DFT results

beta-quartz GeO2 (P6_222); MACE-MPA-0 (machine-learned potential); energy relative to the C2/c structure: 32.59 meV/atom
orthorhombic GeSb2Se2Te2 (Imm2); WC; volume: 29.3 Å³ per atom
orthorhombic W3O8 (Cmmm), -1.5% (001) biaxial strain; CHGNet 0.3.0 (machine-learned potential); volume: 11.8 Å³ per atom
cubic FeCo (Fd-3m); WC; spin polarisation near the Fermi level: -21.28 %; largest spin moment on one atom: 2.252 μB [lab value: FeCo (Pm-3m): ordered moment = 2.9 μB (for Fe)]
CdHgSe2 (P3m1); PET-OMat-S (machine-learned potential); volume: 30.4 Å³ per atom
hexagonal Cs3ClBr2 (P-6m2); DFT-PBE; mean electron effective mass: 0.41 electron masses
triclinic Si2GeN4 (P1), +1% strain applied along the [010] axis; DFT-PBEsol; static dielectric constant: 8.7
orthorhombic NiPdCoFe (Pmmm); SevenNet-0 (machine-learned potential); shear modulus (Hill average): 48.91 GPa; Young's modulus (Hill average): 131.4 GPa; Poisson's ratio (Hill average): 0.343; longitudinal speed of sound in a polycrystal: 4.652 km/s; transverse speed of sound in a polycrystal: 2.273 km/s; elastic Debye temperature: 329.6 K
rhombohedral NbNaO3 (R3c); TPSS (remark: doubtful: it includes the strain energy of another functional's geometry); energy relative to the Pm-3m structure: -24.40 meV/atom
monoclinic Al7Pt4Co (P2/m), external pressure of 4 GPa; DFT-r2SCAN; volume: 16.4 Å³ per atom
Sn3N4 (P63); DFT-PBEsol; volume: 16.6 Å³ per atom
ZnHgI4 (P-4m2), -0.8% uniaxial strain along [100]; PBE+D3(BJ); volume: 37.6 Å³ per atom
AgGaSeTe (P4mm); optB88-vdW; mean Fermi velocity: 5.497 10⁵ m/s
trigonal Bi3AlIn2 (P3m1); MACE-MPA-0 (machine-learned potential); bulk modulus: 34 GPa
tetragonal NbN (I4_1md); DFT-r2SCAN (remark: without LO-TO splitting); highest zone-center phonon frequency: 585 cm⁻¹
InAuO (P4/mmm); DFT-PBEsol; density of states within about 0.2 eV of the Fermi level: 0.344 states/eV per atom
1T-IrTe2, +3% (0001) biaxial strain; PBE+D3(BJ); lowest optical phonon at the zone centre (negative if imaginary): 108.8 cm⁻¹
monoclinic ZnBeSTe (Cm), -0.8% (001) biaxial strain; DFT-PBEsol (remark: doubtful); hole mass (harmonic mean over directions): 0.308 m_e
As2AlNP2 (P3m1); DFT-PBE (remark: doubtful: it includes the strain energy of another functional's geometry); formation energy: 0.32 eV per atom
orthorhombic CoCaOS (Cmcm); DFT-PBE; density of states within about 0.2 eV of the Fermi level: 0.589 states/eV per atom; largest spin moment on one atom: 2.075 μB [lab value: CoCaOS (P63mc): ordered moment = 2.72 μB (for Co, 8 K, neutron powder diffraction)]
MoWTaS6, ultrathin sheet, strained +2.4% along both in-plane axes; PET-OMAD-S (machine-learned potential) (remark: without LO-TO splitting); highest zone-center phonon frequency: 420 cm⁻¹
orthorhombic PdPtGeSi (Pmn2_1), +1% strain applied along the [001] axis; DFT-PBEsol; lattice constant a: 3.551 Å; lattice constant b: 5.688 Å; lattice constant c: 6.110 Å; density: 10.82 g/cm³; mean distance to the nearest neighbour: 2.449 Å; shortest distance from Pd to its first shell of neighbours: 2.480 Å
trigonal Se (P3_221), +3.6% (11-20) biaxial strain; r2SCAN+rVV10; volume: 27.6 Å³ per atom [lab value: unstrained Se (P3221): volume = 27.10 Å³/atom (diffraction)]
rhombohedral NiScBa3O6 (R-3c); PBE+U; net magnetic moment: 0.09 μB per atom